Calculated properties

| Formula | Space group | Case | Method | Remark | Result | lab value |
|---|---|---|---|---|---|---|
| Nb₂Al | I4/mmm, tetragonal | - | PBEsol+DMFT | - | theoretical energy band gap 0.00 eV | Nb2Al (phase not stated): band gap 0 eV (metallic, no gap) |
| C15 ZrMo2 | Fd-3m | - | EAM (force field) | - | compression modulus 227 GPa | bulk modulus 200.4 GPa (C15, sample with 5% Mo second phase, 0.7% porosity, ultrasonic velocities) |
| Pt2HfGe2 | I4/mmm | - | rVV10 | doubtful: it relaxed to a cell whose proportions differ from the given one's by over 8% | theoretical energy band gap 0.00 eV | - |
| LaAlTeSe | Pm, monoclinic | uniaxial [010] strain of -0.75% | GGA-PBEsol | doubtful: the gap is so narrow that the bands may be inverted | hole effective mass m_h* harmonically averaged over directions 0.172 mₑ | - |
| Ag₂HgSiSe₂Te₂ | Fmm2, orthorhombic | - | r²SCAN | - | cell parameter a 8.653 Å; unit cell dimension b 8.779 Å; length of lattice vector c 12.14 Å; mass density 6.178 g/cm3; mean NN distance 2.501 Å | - |
| Fe₂PtNiN | P4/mmm, tetragonal | - | GGA-PBEsol | - | orbital moment m_orb of the most strongly magnetic element 0.033 Bohr magnetons; ν_VRH 0.320; longitudinal sound speed in the polycrystalline material 5.727 km s⁻¹; polycrystalline transverse sound velocity 2.946 km s⁻¹; Debye temperature Θ_D from the average sound velocity 443.0 K | - |
| GeH₃F | P2₁/c, monoclinic | - | HSE06+BSE | - | exciton binding energy (lowest direct state) 1.974 eV; E_opt (first bright exciton) 5.401 eV; index of refraction at 589 nm (excitons included) 1.668 | - |
| HfNiAl | P6̄2m, hexagonal | uniaxial [11̄00] strain of -2.4% | GGA-PBEsol | doubtful | strain-induced change in total energy 2.088 meV per atom | - |
| V₂Pt₃Zn | P4/mmm, tetragonal | (110) in-plane biaxial strain of +1.6% | r²SCAN | - | average volume per atom 14.3 Å^3/atom | - |
| AgC5N6H3 | P21/c | +2.4% uniaxial strain along [001] | DFT-LDA | - | theoretical smallest valence-to-conduction band gap at the same k-point 1.695 eV | - |
| wurtzite MgTe | - | - | r²SCAN | - | hole effective mass m_h* harmonically averaged over directions 0.507 mₑ | - |
| V₈Ta | I4/mmm, tetragonal | ε_biax = +1.5% in the (001) plane, all other strains zero | r²SCAN | - | DOS within ~0.2 eV of E_F 1.588 states/eV per atom; avg. in-plane stress (+ = tension) 5.995 GPa | - |
| Mg₂ScWO₆ | C2/m, monoclinic | - | r²SCAN | doubtful: a missing or small moment may come from starting with too little spin, or none | DOS within ~0.2 eV of E_F 0.412 states/eV per atom | - |
| PF3 | Ama2 | +1.5% biaxial strain in the (100) plane | GW (G0W0 from r2SCAN) | - | theoretical smallest valence-to-conduction band gap at the same k-point 10.63 eV | - |
| PbHg2Se2Te | Immm | - | r²SCAN | - | average volume per atom 27.6 Å^3/atom | - |
| WAlO₄ | C2/m, monoclinic | (100) in-plane biaxial strain of +1% | HSE | - | average volume per atom 10.0 Å^3/atom | unstrained WAlO4 (C2/m): volume 9.78 Å³/atom (diffraction) |
| Sr₄Hf₃RuO₁₂ | P4/mmm, tetragonal | - | r²SCAN | - | DOS within ~0.4 eV of E_F 0.101 states/eV per atom; electron spin polarization in an energy window around E_F -80.16 %; highest spin moment of any atom 1.590 Bohr magnetons | - |
| SrZnO₂ | R3̄m, rhombohedral | - | HSE | - | theoretical smallest valence-to-conduction band gap at the same k-point 4.419 eV; hole effective mass m_h* harmonically averaged over directions 1.348 mₑ | SrZnO2 (Pnma): band gap 3.95 eV (nanostructure, optical absorption edge) |
| YRu | P6₃/mmc, hexagonal | - | PET-OMAD-S (machine-learned potential) | - | average volume per atom 22.2 Å^3/atom | - |
| AgAu₃In₄O₈ | R3̄m, rhombohedral | - | GGA-PBEsol | - | average volume per atom 14.6 Å^3/atom | - |
| HgSbAs | P3m1, trigonal | - | DFT-LDA | - | DOS within ~0.2 eV of E_F 0.328 states/eV per atom; average band velocity magnitude at E_F 9.173 10⁵ m/s; isotropic shear modulus μ (Hill approximation) 26.56 GPa; VRH Young's modulus 71.42 GPa; c11 114.8 GPa; c12 43.86 GPa | - |
| PbZn₂S₃ | P3m1, trigonal | - | MACE-MPA-0 (machine-learned potential) | - | average volume per atom 24.4 Å^3/atom | - |
| InGaAl₂Sb₄ | R3m, rhombohedral | - | r²SCAN | - | mass density 4.898 g/cm3; mean NN distance 2.686 Å; cell parameter a 4.428 Å; length of lattice vector c 43.45 Å; mean bond length between the Sb site and its 4 nearest neighbours 2.714 Å | - |
| Cu₂CaGeS₂Se₂ | C2, monoclinic | - | HSE | - | theoretical smallest valence-to-conduction band gap at the same k-point 2.260 eV | - |
| Ba₃RhC₃N₃ | P6₃/m, hexagonal | - | CHGNet 0.3.0 (machine-learned potential) | - | average volume per atom 21.3 Å^3/atom | - |
| Ta₂Al₂O₂BrCl₇ | P1, triclinic | - | rev-vdW-DF2 | - | formation energy per atom -1.64 eV/atom | - |
| LiYTi2O6 | R3 | on the lattice of LiScTi2O6 | r2SCAN+rVV10 | - | theoretical energy band gap 3.64 eV | - |
| V₂Ir₃Zn | P4/mmm, tetragonal | - | GGA-PBEsol | - | mass density 15.23 g/cm3; mean NN distance 2.599 Å; cell parameter a 2.776 Å; length of lattice vector c 10.53 Å; mean bond length between the V site and its 12 nearest neighbours 2.668 Å | - |
| Ti₃Ru₂Ga₃ | P6̄2m, hexagonal | - | optB88-vdW | - | DOS within ~0.2 eV of E_F 0.698 states/eV per atom | - |
| La₂YIn₃Se₆ | C2/m, monoclinic | - | MVS | - | m_e* 0.81 mₑ | - |
| BeHgZn8Se6Te4 | C2 | - | PET-OMat-S (machine-learned potential) | - | average volume per atom 25.8 Å^3/atom | - |
| In₃As₂Sb | P3̄m1, trigonal | - | OFR2 | - | DOS within ~0.2 eV of E_F 0.468 states/eV per atom | - |